First-principles data

GGA-PBE gives MgMnPt4 (space group I4/mcm) a magnetic moment of 0.00 μB per atom. r2SCAN+rVV10 predicts that S₄SnV (space group P3m1) has a magnetic moment of 0.17 μB per atom. GGA-PBE gives a 2D sheet of Se₄SnV (-2% in-plane uniaxial strain perpendicular to the shortest lattice vector) (remark: doubtful) a magnetic moment of 0.13 μB per atom. GGA-PBE gives CoNi₂Pd₃ (space group Fd3̄m) a magnetic moment of 0.65 μB per atom. GGA-PBEsol predicts that CrSb₂W (space group P6̄m2) (remark: not the ground state) has a magnetic moment of 0.68 μB per atom. GGA-PBE predicts that iron palladium (space group R3̄m) (-3% biaxial strain parallel to (0001)) has a magnetic moment of 1.56 μB per atom. As measured, unstrained FePd (alloy, Fm-3m) has a saturation moment per atom of 1.685 μB (magnetic induction). r²SCAN gives F₇GaMnTl₂ (space group Imma) a magnetic moment of 0.00 μB per atom. GGA-PBE gives Co₂W (space group P3̄m1) (fixed WMo₂ cell) a magnetic moment of 0.95 μB per atom. GGA-PBEsol gives Fe₉Pd₂Pt (space group P4/mmm) a magnetic moment of 2.09 μB per atom. optB88-vdW gives Mn₃NSn (space group R3̄m) (+2.4% biaxial strain parallel to (0001)) a magnetic moment of 0.00 μB per atom. In the lab, unstrained Mn3NSn (perovskite, Pm-3m) shows a saturation moment per atom of 0.396 μB (ferromagnetic, per Mn atom). HSE03 predicts that a sheet of CoNiBr4 has a magnetic moment of 0.83 μB per atom. rev-vdW-DF2 gives CuH₁₂N₂O₆Si (space group P1̄) a magnetic moment of 0.05 μB per atom.